Calculations on monoclinic SrLu2O4 (strontium lutetium oxide) (P2/m, #10) with HSE06 yield a formation energy per atom of -3.29 eV per atom.
Calculations on CsAgUS3 (Cmcm) with r2SCAN+rVV10 yield a formation energy per atom of -1.43 eV per atom.
Calculations on BaBe2P2 (Pnma) with PBE yield a formation energy per atom of -0.66 eV per atom.
Calculations on rhombohedral copper manganese oxide CuMn3O4 (R3m, #160) with r²SCAN yield a formation energy per atom of -1.58 eV per atom.
Calculations on rhombohedral RhO3 (rhodium trioxide) (R-3c, #167) with r²SCAN yield a formation energy per atom of -0.33 eV per atom.
Calculations on trigonal C6IRb2 (P-3m1, #164) with r²SCAN yield a formation energy per atom of -0.38 eV per atom.
With r²SCAN, we obtain for tetragonal potassium cadmium indium phosphide KCdInP2 (I-4m2, #119) a formation energy per atom of -0.35 eV per atom.
With PBE, we obtain for tetragonal thulium cobalt iridium boride TmCo2Ir2B4 (P4_2, #77) a formation energy per atom of -0.56 eV per atom.
Calculations on La3Se4 (I-43d) with PBE yield a formation energy per atom of -2.02 eV per atom. Experimentally, it has a formation enthalpy of -1.984 eV/atom (298 K).
Calculations on orthorhombic cesium cobalt iron oxide Cs3CoFeO5 (C222_1, #20) with r2SCAN+U yield a formation energy per atom of -1.50 eV per atom.
With r²SCAN, we obtain for tetragonal rubidium gold oxide Rb4Au2O (I4/mmm, #139) a formation energy per atom of -0.62 eV per atom.
Calculations on Ni3Si (I4/mmm) with r²SCAN yield a formation energy per atom of -0.39 eV per atom. In the lab, Ni3Si (Pm-3m) shows a formation enthalpy of -35.5 kcal/mol (298 K).
Calculations on MoCrC2 (P-6m2) with PBE yield a formation energy per atom of -0.02 eV per atom.
Calculations on hexagonal IO6PbRb (P6_322, #182) with r2SCAN+rVV10 yield a formation energy per atom of -0.90 eV per atom.
Calculations on W9O24Cl5 (P2) with r²SCAN yield a formation energy per atom of -2.09 eV per atom.
Calculations on tetragonal LaNbO4 (lanthanum niobate) (I4_1/amd, #141) with r2SCAN+rVV10 yield a formation energy per atom of -3.37 eV per atom.
Calculations on tetragonal AlBCu2S4 (I-42m, #121) with r2SCAN+rVV10 yield a formation energy per atom of -0.67 eV per atom.
With r²SCAN, we obtain for tetragonal strontium cobalt nitride Sr3Co2N4 (I4/mmm, #139) a formation energy per atom of -0.54 eV per atom.
With r2SCAN+rVV10, we obtain for monoclinic silver zinc fluoride AgZnF4 (P2_1/c, #14) a formation energy per atom of -1.96 eV per atom.
Calculations on Ti2ReB2 (P4/mbm) with PBE yield a formation energy per atom of -0.84 eV per atom.
With PBE, we obtain for tetragonal GeTe2Zr4 (I4/mcm, #140) a formation energy per atom of -0.77 eV per atom.
Calculations on Sr2HfNbO6 (P21/c) with r²SCAN yield a formation energy per atom of -3.33 eV per atom.
Calculations on tetragonal LiAlSe2 (lithium aluminum selenide) (I-42d, #122) with PBE yield a formation energy per atom of -1.10 eV per atom.
Calculations on monoclinic yttrium oxytungstate with r²SCAN yield a formation energy per atom of -3.32 eV per atom. In the lab, it shows a formation enthalpy of -2929 kJ/mol.